Within r2SCAN-L, InAlAsP (Pmmn) (remark: doubtful: it includes the strain energy of another functional's geometry) is found to have an enthalpy of formation of -0.18 eV atom⁻¹.

Within LDA, hexagonal BaCaSe2 (P63/mmc) is found to have an enthalpy of formation of -2.16 eV atom⁻¹.

orthorhombic CaMg2S3 (Immm) was studied in r²SCAN, where its average electron effective mass equals 0.46 m_0.

Within HISS, hexagonal FeGe (P6/mmm) is found to have a magnetic moment of 1.39 Bohr magnetons per atom. In the lab, FeGe (cubic B20, P213) shows a saturation moment per atom of 0.5 μB.

Within HSE06, tetragonal Fr2AsOCl4F (I4mm) is found to have a calculated minimum vertical band gap of 3.568 eV.

hexagonal zinc metatitanate was studied in MACE-MPA-0 (machine-learned potential), where its enthalpy of formation equals -2.53 eV atom⁻¹. In experiments on it, the formation enthalpy is -309.1 kcal/mol (298 K).

Ba4N2ClI (R-3m) was studied in r²SCAN (remark: without LO-TO splitting), where its highest optical phonon frequency at Γ equals 400 cm⁻¹.

cubic Au3In (Pm-3m) was studied in rev-vdW-DF2, where its lowest ω_opt(Γ) (< 0 if imaginary) equals 50.19 cm⁻¹.